First-principles data

CrRuP (space group Pnma) was studied in DFT-r2SCAN, where its hole effective mass along a equals 0.50 m₀, its hole effective mass along b equals 1.1 m₀ and its m_h* (∥ c) equals 2.8 m₀. Sr2LaFe3O9 (space group P-3m1) was studied in DFT-HSE06, where its maximum magnitude of the atomic-sphere moment μ(Fe) equals 3.79 Bohr magnetons. In experiments on Sr2LaFe3O9 (P-3c1), the ordered moment is 3.28 μB (for Fe, 5 K, neutron powder diffraction). Ca2YPtO6 (space group P21/c) was studied in DFT-r2SCAN, where its elastic stiffness constant C46 equals 4.4 GPa. Within r2SCAN+rVV10, BaGdAuSe2S (space group Cmcm) is found to have a conduction-band density-of-states effective mass of 0.92 m₀, an effective conduction band density of states (300 K) of 2.2e+19 per cm³, an E(next same-spin CB) − E(lowest CB) of 0.08 eV, a m_h* of 0.58 m₀, a valence-band density-of-states effective mass of 0.66 m₀ and a VB effective density of states at 300 K of 1.3e+19 per cm³. TiP2O6F2 (space group P-3) was studied in DFT-HSE06, where its calculated lowest direct bandgap equals 5.04 eV and its calculated SOC-corrected band gap equals 4.98 eV. Sr4Ir6O19 (space group I23) was studied in DFT-r2SCAN, where its d ln μ/d ln V of the magnetic moment μ equals -2.76 and its bulk modulus equals 113 GPa. Li2AuTl (space group F-43m) was studied in DFT-r2SCAN, where its Au-5d N(E_F) per eV per Au atom equals 0.086, its Tl-6s N(E_F) per eV per Tl atom equals 0.059 and its Tl-6p N(E_F) per eV per Tl atom equals 0.79. MgCoZn (space group Imma) was studied in DFT-r2SCAN, where its Co-3d N(E_F) per eV per Co atom equals 0.48 and its Zn-3d N(E_F) per eV per Zn atom equals 0.010. Within DFT-r2SCAN, MnRu5Al6 (space group Cmmm) is found to have a 3d-projected electron count per Mn site in the occupied bands of 5.6, an occupied Mn 3d band centre relative to E_F of -2.95 eV, a 4d-projected electron count per Ru site in the occupied bands of 7.7, an occupied Ru 4d band centre relative to E_F of -2.17 eV, a 3p-projected electron count per Al site in the occupied bands of 2.0 and an occupied Al 3p band centre relative to E_F of -3.77 eV. Within r2SCAN+rVV10, LiAuIn2Te4 (space group I-42m) is found to have a calculated minimum direct band gap with spin-orbit coupling of 0.42 eV. Sc5ZrNi6 (space group Cmmm) was studied in DFT-r2SCAN, where its bulk modulus B_0 equals 120 GPa. Within DFT-r2SCAN, HfNb2In (space group P4/mmm) is found to have a worst-axis resistivity scaling figure of merit ρ_0 × λ of 13.7 ×10⁻¹⁶ Ω m². Within DFT-r2SCAN, AmTiO3Cl (space group C2/m) is found to have a local magnetic moment on Am of 5.29 Bohr magnetons. Y2RuRhGe2 (space group Pmc21) was studied in DFT-r2SCAN, where its CIE 1976 lightness equals 74, its a* value equals -2, its b* coordinate in CIELAB colour space equals 2 and its chroma (C*_ab) equals 3. PdPtZn2 (space group P4/mmm) was studied in DFT-r2SCAN (remark: metallic, and in good metals electrons carry most of the heat), where its ratio of bulk to shear moduli (K/G) equals 2.63, its longitudinal sound velocity v_L equals 4.59 km s⁻¹, its transverse acoustic velocity equals 2.31 km s⁻¹, its Debye velocity equals 2.59 km s⁻¹, its Debye temperature θ_D equals 320 K and its κ_min equals 0.88 W/mK. MnN2Br2 (space group C2/m) was studied in r2SCAN+rVV10, where its principal EFG component V_zz at the Mn site equals 0.25 ×10²¹ V/m², its asymmetry parameter η of the Mn EFG tensor equals 0.22, its magnitude of the Mn quadrupole coupling constant equals 1.97 MHz, its highest NQR transition frequency for Mn equals 0.587 MHz, its principal EFG component V_zz at the N site equals -11.5 ×10²¹ V/m² and its asymmetry parameter η of the N EFG tensor equals 0.01. Mg4Nb2O9 (space group P-3c1) was studied in DFT-r2SCAN, where its band-gap shift per unit pressure equals 5.2 meV/GPa, its calculated band gap volume deformation potential equals -0.84 eV, its calculated direct band gap deformation potential ∂E_g,dir/∂ln V equals -0.84 eV and its bulk modulus equals 160 GPa. Within DFT-r2SCAN, HfTi2NiRh2Al3 (space group Amm2) is found to have a mean atomic volume of 15.2 Å³/atom. Y8Ru (space group P-62m) was studied in DFT-r2SCAN, where its magnetic moment equals 0.00 μB/atom. Cs2RbInP2 (space group Ibam) was studied in r2SCAN+rVV10 shifted to the HSE06 gap, where its calculated onset–gap separation (E_onset − E_gap) equals 0.27 eV, its lowest photon energy with direct absorption coefficient α_dir ≥ 10 μm⁻¹ equals 2.44 eV, its linear absorption coefficient (direct transitions, 589 nm) equals 4.9 per μm and its ideal solar cell efficiency η (thickness L = 0.5 μm, direct absorption) equals 22.3 %. Hf8Rh2O (space group C2/m) was studied in DFT-r2SCAN, where its average partial charge on hafnium by Bader partitioning equals 0.71 e, its average partial charge on rhodium by Bader partitioning equals -2.09 e and its average partial charge on oxygen by Bader partitioning equals -1.53 e. HfNbS4 (space group P2/m) was studied in r2SCAN+rVV10, where its ε_1 at 633 nm equals 8.8 and its ε″(633 nm) equals 8.5. Within DFT-r2SCAN, FePt5 (space group Amm2) is found to have an average partial charge on iron by Bader partitioning of 0.95 e and an average partial charge on platinum by Bader partitioning of -0.19 e. UGeO4 (space group I41/a) was studied in r2SCAN+U, where its E above hull equals 9 meV/atom and its mass density equals 8.47 g/cm^3.